{"formula": "stannite Cu2ZnSiTe4", "sg": "I-42m", "xc": "r²SCAN", "lattice thermal conductivity along a at 300 K by the Boltzmann equation in r2SCAN [W/(m K)]": 9.29, "lattice thermal conductivity along b at 300 K by the Boltzmann equation in r2SCAN [W/(m K)]": 9.29, "lattice thermal conductivity along c at 300 K by the Boltzmann equation in r2SCAN [W/(m K)]": 7.32, "free path beyond which half of the heat is carried at 300 K by the Boltzmann equation in r2SCAN [nm]": 145.7, "mean lattice thermal conductivity with one isotope of each element at 300 K by the Boltzmann equation in r2SCAN [W/(m K)]": 8.86, "share of the heat-carrying phonons' scattering that is by four-phonon collisions at 300 K by the Boltzmann equation in r2SCAN [%]": 15.0}
{"formula": "orthorhombic TiPtSi(210) surface", "sg": "No. 62", "xc": "r²SCAN", "work function [eV]": 4.6}
{"formula": "TiW2Si6", "sg": "C222", "xc": "r²SCAN", "bulk modulus [GPa]": 206}
{"formula": "orthorhombic Li4Pt3Zn2(130) surface", "sg": "No. 66", "xc": "r²SCAN+rVV10", "work function [eV]": 3.1}
{"formula": "rhombohedral Cs2LiAl3F12", "sg": "No. 166", "xc": "r²SCAN", "lattice thermal conductivity along a at 300 K by the Boltzmann equation in r2SCAN [W/(m K)]": 2.39, "lattice thermal conductivity along b at 300 K by the Boltzmann equation in r2SCAN [W/(m K)]": 2.39, "lattice thermal conductivity along c at 300 K by the Boltzmann equation in r2SCAN [W/(m K)]": 1.00, "free path beyond which half of the heat is carried at 300 K by the Boltzmann equation in r2SCAN [nm]": 2.6, "mean lattice thermal conductivity with one isotope of each element at 300 K by the Boltzmann equation in r2SCAN [W/(m K)]": 1.93, "share of the heat-carrying phonons' scattering that is by four-phonon collisions at 300 K by the Boltzmann equation in r2SCAN [%]": 17.2}
{"formula": "rhombohedral MgSn(BO3)2(10-14) surface", "sg": "No. 148", "xc": "r²SCAN", "ionization energy [eV]": 7.1}
{"formula": "tetragonal Ta4NiAl(001) surface", "sg": "No. 124", "case": "treated as non-magnetic", "xc": "r²SCAN", "surface energy [J/m2]": 2.9}
{"formula": "orthorhombic Mn5Ge", "sg": "No. 65", "xc": "r²SCAN", "density [g/cm³]": 6.90, "energy above competing phases [meV/atom]": 23, "cohesive energy [eV/atom]": 3.42, "states at Fermi level [per eV per atom]": 0.66}
{"formula": "orthorhombic MgCd2S3", "sg": "No. 44", "xc": "AMSET without the carriers' screening of phonons (r²SCAN's bands fitted to HSE06's, with spin-orbit coupling)", "share of polar phonons in the pure crystal's scattering of electrons at 900 K [%]": 95, "ratio of the best axis's peak power factor with electrons at 900 K by AMSET to the worst axis's at that doping": 1.0, "peak power factor with electrons at 900 K by AMSET along the best axis [μW/(cm K²)]": 3.9, "conductivity with 10¹⁹ electrons per cm³ at 900 K by AMSET [S/cm]": 45, "mobility with 10¹⁹ electrons per cm³ at 900 K by AMSET [cm²/(V s)]": 28}
{"formula": "K2CuNbS4", "sg": "Fddd", "xc": "r²SCAN+rVV10", "density [g/cm³]": 2.94, "energy above competing phases [meV/atom]": -5, "cohesive energy [eV/atom]": 4.36}
{"formula": "monoclinic Sr3WO6", "sg": "No. 14", "xc": "a calculation of effective masses (r²SCAN on HSE06's structure, without spin-orbit coupling)", "holes' distance to the next band at their edge [eV]": 0.00}
{"formula": "orthorhombic MgIn2S4", "sg": "No. 74", "xc": "HSE06", "calculated least direct gap [eV]": 1.98, "calculated band gap with spin-orbit coupling [eV]": 1.98}
{"formula": "hexagonal TlZr3N2", "sg": "No. 194", "xc": "r²SCAN", "density [g/cm³]": 8.90, "energy above competing phases [meV/atom]": 31, "cohesive energy [eV/atom]": 6.15, "states at Fermi level [per eV per atom]": 0.49}
{"formula": "BeO", "sg": "Fm-3m", "case": "(331) surface", "xc": "r²SCAN", "ionization energy [eV]": 7.5}
{"formula": "Tm13In2", "sg": "C2/m", "xc": "r²SCAN+rVV10, Reuss's bound at 300 K", "Reuss bulk modulus at 300 K by r2SCAN [GPa]": 48.7}
{"formula": "stannite-type Cu2CdGeTe4", "experimental value": "density 6.12 g/cm³ (stannite, 300 K, X-ray)", "xc": "r²SCAN", "density [g/cm³]": 5.96, "energy above competing phases [meV/atom]": 12, "cohesive energy [eV/atom]": 2.96}
{"formula": "B2 RhAl", "sg": "No. 221", "xc": "r²SCAN", "phonon-limited resistivity at 300 K along the best direction in r2SCAN, with any correction for spin-orbit coupling [μΩ cm]": 4.22}
{"formula": "orthorhombic LiGaSe2", "sg": "No. 33", "xc": "r²SCAN", "electronic permittivity by r2SCAN": 5.28}
{"formula": "K2Pd3S4", "sg": "Fddd", "xc": "r²SCAN+rVV10", "volume [Å³/atom]": 23}
{"formula": "trigonal RbHfSe2", "sg": "No. 164", "xc": "r²SCAN+rVV10, from the Fermi surface", "mean plasma frequency [eV]": 3.51}
{"formula": "tetragonal LiCuIn2Se4", "sg": "No. 82", "xc": "r²SCAN", "lattice thermal conductivity along a at 300 K by the Boltzmann equation in r2SCAN [W/(m K)]": 5.68, "lattice thermal conductivity along b at 300 K by the Boltzmann equation in r2SCAN [W/(m K)]": 5.68, "lattice thermal conductivity along c at 300 K by the Boltzmann equation in r2SCAN [W/(m K)]": 6.28, "free path beyond which half of the heat is carried at 300 K by the Boltzmann equation in r2SCAN [nm]": 107.2, "mean lattice thermal conductivity with one isotope of each element at 300 K by the Boltzmann equation in r2SCAN [W/(m K)]": 5.95, "share of the heat-carrying phonons' scattering that is by four-phonon collisions at 300 K by the Boltzmann equation in r2SCAN [%]": 20.1}
{"formula": "cubic Sm4RhTl", "sg": "No. 216", "xc": "linear response in r²SCAN", "electron-phonon coupling λ": 0.50}
{"formula": "orthorhombic Ba2SiO4", "sg": "No. 62", "experimental value": "refractive index 1.81 (at 589 nm, least principal value, immersion)", "xc": "r²SCAN, of the electrons alone, at long wavelengths", "refractive index": 1.829, "birefringence": 0.029}
{"formula": "orthorhombic K3MoO4", "sg": "No. 31", "xc": "r²SCANh", "calculated band gap [eV]": 1.5}